* half-Heusler ZrCoBi, +1.5% strain along [110], no Poisson relaxation: GW (G0W0@PBE) calculated Eg (direct) 1.758 eV
* 4H-Ge in P63/mmc, +2.25% biaxial strain in the (0001) plane: PBE+rVV10L lowest ω_opt(Γ) (< 0 if imaginary) 43.87 cm^-1
* tetragonal HfZrTiGeO8 in #82, +1.5% strain applied along the [001] axis: PBEsol mean transverse normal strain -0.321 %
* WMoS2Se2 in P-6m2: LDA lowest ω_opt(Γ) (< 0 if imaginary) 28.89 cm^-1
* gamma-Fe2SiO4 in Fd-3m: LDA density of states N(E) averaged over approximately EF ± 0.4 eV 0.399 states/eV per atom, spin polarisation of the electronic states near the Fermi level -99.94 %, largest atomic spin magnetic moment 3.654 μ_B; vs measured: Fe2SiO4 (olivine, Pnma): ordered moment = 4.27 μB (for Fe, 40 K, neutron powder diffraction)
* tetragonal TiNbMo2O10 in #99: PBE formation enthalpy -2.34 eV per atom
* alpha-WB in #141: r2SCAN a-axis lattice constant 3.132 Å, c 16.91 Å, mass per unit volume 15.59 g/cm^3, average nearest-neighbor distance 2.104 Å, shortest bond length from B to its first coordination sphere 1.889 Å, distance from boron to the furthest atom in its first coordination sphere 1.889 Å; vs measured: a = 3.116, c = 16.91 Å, density = 16 g/cm³ (δ, tetragonal)
* LiVO2 in R-3m, -1% uniaxial strain along [0001]: PBEsol (remark: without LO-TO splitting) highest phonon wavenumber at q = 0 (without LO–TO splitting) 615 cm^-1
* SnGe in P63mc: PBEsol cell volume per atom 29.9 Å³/atom
* orthorhombic ordered Ga0.75Al0.25N in #38, -1% strain applied along the [010] axis: GFN1-xTB (tight binding) cell volume per atom 12.7 Å³/atom
* orthorhombic Ce2HfO6 in #71, +3% strain along [100], no Poisson relaxation: PBEsol average nearest-neighbor distance 2.235 Å, shortest bond length from O to its first coordination sphere 2.184 Å, distance from oxygen to the furthest atom in its first coordination sphere 2.820 Å
* dyscrasite (Ag3Sb) in #25, sheared by +3% between the [001] and [010] axes: SevenNet-l3i5 (machine-learned potential) strain energy per atom 0.826 meV/atom, shear stress σs 0.431 GPa
* cubic FeCr2S4 in #227, +2.4% strain applied along the [110] axis: PBEsol cell volume per atom 16.4 Å³/atom; vs measured: unstrained FeCr2S4 (Fd-3m): volume = 17.83 Å³/atom (diffraction)
* Zn2SnSiO6 in R3: PBE (remark: doubtful: it includes the strain energy of another functional's geometry) formation enthalpy -1.77 eV per atom
* tetragonal TiMoAl6 in #123, biaxial ε∥ = -1.2%, (001) plane: EAM (force field) (remark: doubtful: it relaxed to a cell whose proportions differ from the given one's by over 8%) cell volume per atom 16.9 Å³/atom
* tetragonal Zn4GeSi3N8 in #81, biaxial ε∥ = +0.8%, (110) plane: r2SCAN conduction-band effective mass 0.29 m₀